When Cl3 Hg1 Tl1 (Pnma, #62) is calculated with RPBE (remark: it relaxed far from the starting structure), the a-axis length is 11.516 Å, the lattice parameter b is 4.875 Å and the lattice parameter c is 15.539 Å. As measured, Cl3 Hg1 Tl1 (Pnma) has a = 9.16, b = 4.355, c = 14.04 Å (powder X-ray diffraction, on the paper's own axes).
We ran PBE0 on tetragonal spinel ZnMn2O4 (remark: the highest of several in any direction) and found that its ω_LO(Γ) is 744 cm^-1.
We ran RPBE on C15 HfV2 (Fd-3m) and found that its a-axis length is 7.383 Å. Experimentally, it has a = 7.398 Å (diffraction).
We ran B3LYP on Ca2 Mg1 O7 Si2 (P-42_1m, #113) and found that its total (electronic + ionic) dielectric constant is 11.9. As measured, it has a static permittivity of 11.83 (in the basal plane, two-terminal capacitance at 1 MHz).